Computed values

When C5GePb4 (R3m, rhombohedral) is calculated with rev-vdW-DF2, the volume per atom is 16.9 Å^3/atom. We ran PBE+D3(BJ) on InGaSSe (R3m) and found that its heat of formation is -0.53 eV per atom. When Ga2AlN3 (Imm2) (+1% uniaxial strain along [010]) is calculated with GGA-PBEsol, the theoretical minimum vertical band gap is 2.364 eV. Experimentally, Ga2AlN3 (alloy, P63mc) has a band gap of 4.09 eV (film, photoluminescence peak). When Cd3Pb (R-3m, rhombohedral) is calculated with LAK, the electronic density of states near the Fermi level (within about 0.2 eV) is 0.399 states/eV per atom and the average band velocity magnitude at E_F is 9.534 10⁵ m/s. We ran r²SCAN on NbP2Ta (Cm, monoclinic) and found that its electronic density of states near the Fermi level (within about 0.4 eV) is 0.477 states/eV per atom. When SnSiO4 (Cmmm) (+2.4% biaxial strain in the (001) plane) is calculated with GW (G0W0@PBE), the theoretical band gap is 3.75 eV. When Cd4HgS6Zn (Cm, monoclinic) (at 4 GPa) is calculated with GGA-PBE, the cell parameter a is 17.76 Å, the lattice parameter b is 4.042 Å, the lattice constant c is 8.121 Å, the crystal density is 5.317 g cm⁻³ and the mean nearest-neighbour distance is 2.448 Å. When KLaO6Ti2 (Amm2, orthorhombic) (strained +2.25% in shear between [100] and [001]) is calculated with GGA-PBE, the electron effective mass is 1.01 m_e.